First-principles data

At the HSEsol level, monoclinic Al₃AsIn₅P₇ (Cm, #8) shows a calculated max. energy gap near EF of 1.973 eV and a calculated electronic gap between occupied and empty levels of 1.973 eV.

At the optB88-vdW level, monoclinic Bi₃Ge₄SbTe₁₀ (Pm, #6) (remark: doubtful: it includes the strain energy of another functional's geometry) shows an enthalpy of formation of -0.10 eV per atom.

According to DFT (PBEsol), a neutral Sb-on-In antisite (Sb_In) (next to 3 P and 1 Sb) in monoclinic GaIn₃P₃Sb (Pm, #6) (calculated in a cell of 32 atoms) has a mean radial shift ⟨Δr⟩ of the defect's first neighbours (negative if inward) of 0.104 Å and a maximum atomic displacement in the host lattice of 0.363 Å.

According to HSE06 hybrid DFT, the (10-10) facet of hexagonal ILi (P6₃mc, #186) (15.8-Å-thick slab) has a calculated lowest direct band-gap energy E_dir of 5.348 eV. In experiments on ILi (P63mc), the optical gap is 6.12 eV (film, exciton spectrum).

At the optB88-vdW level, the (11-20) facet of rhombohedral AlN₄Sc₃ (R-3m, #166) (6.2-Å-thick slab) shows a calculated lowest direct band-gap energy E_dir of 1.495 eV.

At the PET-OMAD-S (machine-learned potential) level, the (001) facet of orthorhombic PtSn₄ (Ccce, #68) (9.6-Å-thick slab) shows a surface energy γ of 0.77 J m⁻².

According to MACE-MPA-0 (machine-learned potential), cubic Li₈SSe₃ (Pm-3m, #221) has a volume per atom of 17.7 Å³/atom.

According to DFT (PBE), Ni on the Co site (Ni_Co) in rhombohedral Co₂Cu₃ (R-3m, #166) (with 25% nickel) has an a-axis lattice constant of 2.514 Å, a lattice parameter c of 31.53 Å, a mean dopant-site bond length (CN = 12) of 2.522 Å and an atomic volume change ΔΩ/Ω0 of -0.287 %.

According to DFT-LDA, the (11-20) facet of rhombohedral AlCu (R-3m, #166) (5.5-Å-thick slab) (remark: doubtful) has a density of states within about 0.2 eV of the Fermi energy of 0.415 states/eV per atom.

At the DFT (PBEsol) level, the (11-20) facet of trigonal Al₃AsP₂ (P3m1, #156) (7.8-Å-thick slab) shows an ionization potential (IP) of 5.62 eV.

At the PET-OMat-S (machine-learned potential) level, monoclinic Se₄TiZr (P2/m, #10) (remark: doubtful: it includes the strain energy of another functional's geometry) shows an enthalpy of formation of -1.19 eV per atom.

According to DFT (PBEsol), a film, in (100) orientation, of Ga₄Na (t ≈ 8 Å, outermost Ga atoms replaced with Si) has an E_vac − EF of 3.42 eV.

According to MACE-MPA-0+D3(BJ) (machine-learned potential), trigonal AlO₃Sc (P3m1, #156) has an enthalpy of formation of -3.34 eV per atom.

According to r2SCAN meta-GGA, the (11-20) facet of monoclinic Al₃Ga₂Sb₅ (Cm, #8) (4.3-Å-thick slab) has an ionization potential (IP) of 5.23 eV.

According to PET-MAD-S 1.6 (machine-learned potential), the (110) facet of stishovite (O₂Si) (9.0-Å-thick slab) has a surface energy γ of 1.48 J m⁻². In the lab, O2Si (amorphous) shows a mean surface energy of 0.26 J/m² (siloxane (Si-O-Si) surface).

According to DFT (PBEsol), the (100) surface of Au3In (Pmmn) (7.0 Å film) has a calculated energy band gap of 0.00 eV.

According to r2SCAN meta-GGA, Zn substituting for Al (site 2 of 4) in AgAl (Pm) (1 in 16) has a substitution energy E_sub of 0.06 eV.

At the DFT (PBE) level, a 2D sheet of hexagonal BN (P-6m2, #187) (1L nanosheet) (remark: doubtful: it includes the strain energy of another functional's geometry) shows an enthalpy of formation of -1.25 eV per atom.

At the DFT (PBEsol) level, the (100) facet of orthorhombic CoCuO₄ (Cmmm, #65) (12.1-Å-thick slab) shows an E_vac − EF of 7.49 eV.

According to DFT (PBE), tetragonal As₂CdMg₂ (P-4m2, #115) has a K0 of 56 GPa.

According to HSE06 hybrid DFT, the (0001) facet of alpha-quartz GeO₂ (P3₂21, #154) (5.7-Å-thick slab) has a calculated energy band gap of 3.52 eV. Measurements on bulk GeO2 (hexagonal, quartz type, P3121) find a band gap of 6.6 eV.

According to PET-OMat-S (machine-learned potential), the (110) facet of tetragonal GeMoSi (I4mm, #107) (11.5-Å-thick slab) has a surface energy γ of 1.66 J m⁻².

According to DFT (PBE), rhombohedral BiSbSnTe₄ (R3m, #160) (remark: doubtful: the gap is so narrow that the bands may be inverted) has a hole effective mass mh* harmonically averaged over directions of 0.063 mₑ.

According to SevenNet-l3i5 (machine-learned potential), the (010) facet of orthorhombic NbO₄Ti (Cmmm, #65) (13.7-Å-thick slab) has a surface energy γ of 0.51 J m⁻².

At the rev-vdW-DF2 level, a 2D sheet of monoclinic MoSeTe₃W (C2/m, #12) (2 ML) shows an ionization potential (IP) of 4.75 eV.

According to DFT (PBE), the (110) facet of tetragonal HgNi₂Si (P4/mmm, #123) (16.1-Å-thick slab) has an E_vac − EF of 4.64 eV.

According to DFT (PBE), a neutral Nb vacancy (V_Nb) in monoclinic NbO₅Ta (Pm, #6) (calculated in a cell of 28 atoms) (remark: doubtful: the moment doesn't fit the electron count, so bands are partly filled on this k-mesh) has a calculated max. energy gap near EF of 1.574 eV and a calculated electronic gap between occupied and empty levels of 0.000 eV.

At the DFT (PBE) level, O substituting for N (next to 4 Hf and 2 Ti) in HfTiN2 (P4/mmm) (1 in 16) shows a density of states within about 0.4 eV of the Fermi energy of 0.416 states/eV per atom.

According to PBE+D3, the (11-20) facet of hexagonal AuCd (P-6m2, #187) (10.6-Å-thick slab) (remark: doubtful: it includes the strain energy of another functional's geometry) has a surface energy γ of 1.20 J m⁻².

According to DFT (PBE), Au on the Ag site (Au_Ag) (next to 9 Ag and 3 In) in hexagonal Ag₃In (P-6m2, #187) (with 16.7% gold) (remark: doubtful) has a density of states within about 0.4 eV of the Fermi energy of 0.295 states/eV per atom.

At the DFT (PBE) level, tetragonal Hf₂KLaO₆ (I-42m, #121) shows a hole effective mass mh* harmonically averaged over directions of 1.276 mₑ.

At the r2SCAN meta-GGA level, rhombohedral Pd₄SSe₇ (R3, #146) (remark: doubtful: it includes the strain energy of another functional's geometry) shows an enthalpy of formation of -0.28 eV per atom.